K3Ga3As4 (Pnna): calculated and measured properties

Volume. Measurements give 25.83 Å³/atom (diffraction). Calculations give 26.09 Å³/atom with r2SCAN+rVV10.